Computed values

Rb₂PbF₂I₄ in I4/mmm
functional: HSE06 hybrid DFT
density: 4.306 g/cm³
mean NN distance: 2.865 angstrom
lattice constant a: 8.297 angstrom
c-axis lattice parameter: 10.35 angstrom
mean distance d_avg of the 12 nearest atoms from the Rb site: 4.000 angstrom

Y4IrSe3 in Cmmm
functional: r2SCAN meta-GGA
density: 6.643 g/cm³
mean NN distance: 2.836 angstrom
lattice constant a: 8.327 angstrom
unit-cell parameter b: 11.68 angstrom
c-axis lattice parameter: 4.034 angstrom
mean distance d_avg of the 6 nearest atoms from the Se site: 2.957 angstrom

MgZn4S4Te in Imm2
functional: HSE06 hybrid DFT
density: 4.058 g/cm³
mean NN distance: 2.403 angstrom
lattice constant a: 3.960 angstrom
unit-cell parameter b: 3.986 angstrom
c-axis lattice parameter: 28.09 angstrom
mean distance d_avg of the 4 nearest atoms from the Mg site: 2.581 angstrom

AlMo₈ in I4/mmm
functional: r2SCAN meta-GGA
density: 9.455 g/cm³
mean NN distance: 2.688 angstrom
lattice constant a: 9.424 angstrom
c-axis lattice parameter: 3.143 angstrom
mean distance d_avg of the 8 nearest atoms from the Al site: 2.751 angstrom

K₃AlF₆ in Fm3̄m, under biaxial strain of -1% in the (001) plane
functional: HSE06 hybrid DFT
density: 2.721 g/cm³
mean NN distance: 2.120 angstrom
smallest first-neighbour distance of fluorine: 1.805 angstrom
maximum distance from F to its first-shell neighbors: 1.818 angstrom
strain along the (001) plane normal: 0.349 %

CsCl-type CaCd
functional: r2SCAN meta-GGA
density: 4.555 g/cm³
mean NN distance: 3.305 angstrom
lattice constant a: 3.817 angstrom
shortest Cd–X distance (X any atom): 3.305 angstrom
measured: a = 3.83 Å (bcc)

In4TeS3 in P21
functional: r2SCAN meta-GGA
density: 5.155 g/cm³
mean NN distance: 2.579 angstrom
lattice constant a: 6.384 angstrom
unit-cell parameter b: 10.89 angstrom
c-axis lattice parameter: 6.443 angstrom
angle between the a and c axes of the conventional cell: 100.8 deg

YScNb₂Si₂ in Ima2
functional: r2SCAN meta-GGA
density: 5.286 g/cm³
mean NN distance: 2.770 angstrom
lattice constant a: 7.638 angstrom
unit-cell parameter b: 8.177 angstrom
c-axis lattice parameter: 15.12 angstrom
mean distance d_avg of the 15 nearest atoms from the Y site: 3.336 angstrom

ZrNH in P4/nmm
functional: r2SCAN meta-GGA
density: 5.037 g/cm³
mean NN distance: 2.212 angstrom

ordered Cd₀.₅Zn₀.₅CuO₂ in Imm2
functional: r2SCAN+rVV10
density: 6.129 g/cm³
mean NN distance: 1.972 angstrom
lattice constant a: 5.540 angstrom
unit-cell parameter b: 5.556 angstrom
c-axis lattice parameter: 6.495 angstrom
mean distance d_avg of the 4 nearest atoms from the Cu site: 1.936 angstrom

M'-LuTaO₄
functional: r2SCAN meta-GGA
density: 9.719 g/cm³
mean NN distance: 1.972 angstrom
lattice constant a: 5.070 angstrom
unit-cell parameter b: 5.421 angstrom
c-axis lattice parameter: 5.251 angstrom
angle between the a and c axes of the conventional cell: 96.14 deg
measured: a = 5.237, b = 5.424, c = 5.058 Å (M'-type fergusonite, P2/a, ceramic, P2/a setting, powder XRD, on the paper's own axes); LuTaO4 (phase not stated): density = 9.75 g/cm³

Lu₄P₃Bi in Pm3̄m
functional: r2SCAN meta-GGA
density: 8.893 g/cm³
mean NN distance: 2.860 angstrom
lattice constant a: 5.719 angstrom
mean distance d_avg of the 6 nearest atoms from the Lu site: 2.860 angstrom

Pt₆Zn₃Al₂Ga in Cmmm
functional: r2SCAN meta-GGA
density: 14.41 g/cm³
mean NN distance: 2.651 angstrom
lattice constant a: 4.013 angstrom
unit-cell parameter b: 12.02 angstrom
c-axis lattice parameter: 7.125 angstrom
mean distance d_avg of the 8 nearest atoms from the Pt site: 2.682 angstrom

C₇Br₅N in Pc
functional: HSE06+D3
density: 2.809 g/cm³
mean NN distance: 1.523 angstrom
lattice constant a: 4.185 angstrom
unit-cell parameter b: 8.312 angstrom
c-axis lattice parameter: 17.37 angstrom
angle between the a and c axes of the conventional cell: 103.2 deg

KPrS₂ in R3̄m
functional: DFT (PBEsol)
density: 3.782 g/cm³
mean NN distance: 2.910 angstrom
lattice constant a: 4.138 angstrom
c-axis lattice parameter: 21.68 angstrom
mean distance d_avg of the 6 nearest atoms from the Pr site: 2.814 angstrom
measured: a = 4.192, c = 21.892 Å

Nb₂CoAl₃ in Cmmm
functional: DFT (PBEsol)
density: 6.055 g/cm³
mean NN distance: 2.689 angstrom
lattice constant a: 3.770 angstrom
unit-cell parameter b: 11.99 angstrom
c-axis lattice parameter: 3.952 angstrom
mean distance d_avg of the 12 nearest atoms from the Nb site: 2.783 angstrom

NpMn₂Si₂ in P4/mmm
functional: DFT (PBEsol)
density: 9.030 g/cm³
mean NN distance: 2.453 angstrom
lattice constant a: 3.822 angstrom
c-axis lattice parameter: 10.15 angstrom
mean distance d_avg of the 4 nearest atoms from the Mn site: 2.336 angstrom

SnIrF₆ in R3̄
functional: r2SCAN meta-GGA
density: 6.274 g/cm³
mean NN distance: 2.040 angstrom
lattice constant a: 5.144 angstrom
c-axis lattice parameter: 14.72 angstrom
mean distance d_avg of the 6 nearest atoms from the Sn site: 2.146 angstrom

Pt₆Cu₂Zn in Fmmm
functional: r2SCAN meta-GGA
density: 17.69 g/cm³
mean NN distance: 2.633 angstrom
lattice constant a: 3.895 angstrom
unit-cell parameter b: 11.25 angstrom
c-axis lattice parameter: 11.67 angstrom
mean distance d_avg of the 12 nearest atoms from the Pt site: 2.740 angstrom

Cu in Im3̄m
functional: r2SCAN meta-GGA
density: 9.171 g/cm³
mean NN distance: 2.463 angstrom
lattice constant a: 2.844 angstrom
shortest Cu–X distance (X any atom): 2.463 angstrom
measured: Cu (fc cubic, Fm-3m): density = 8.96 g/cm³ (293 K)

BeCu₂HfTe₄ in I4̄
functional: r2SCAN meta-GGA
density: 6.332 g/cm³
mean NN distance: 2.537 angstrom
lattice constant a: 5.982 angstrom
c-axis lattice parameter: 12.09 angstrom
mean distance d_avg of the 4 nearest atoms from the Hf site: 2.740 angstrom

Zr₃Bi₂As in Cmcm
functional: r2SCAN meta-GGA
density: 9.104 g/cm³
mean NN distance: 2.833 angstrom
lattice constant a: 3.690 angstrom
unit-cell parameter b: 10.56 angstrom
c-axis lattice parameter: 14.36 angstrom
mean distance d_avg of the 7 nearest atoms from the As site: 2.853 angstrom

CuBiOTe in P4/nmm
functional: r2SCAN meta-GGA
density: 8.827 g/cm³
mean NN distance: 2.501 angstrom
lattice constant a: 4.030 angstrom
c-axis lattice parameter: 9.638 angstrom
mean distance d_avg of the 4 nearest atoms from the Bi site: 2.355 angstrom
measured: a = 4.04, c = 9.52 Å (powder)

CaZnSn₄ in Immm
functional: r2SCAN meta-GGA
density: 6.142 g/cm³
mean NN distance: 3.007 angstrom
lattice constant a: 4.256 angstrom
unit-cell parameter b: 6.924 angstrom
c-axis lattice parameter: 10.65 angstrom
mean distance d_avg of the 10 nearest atoms from the Zn site: 3.141 angstrom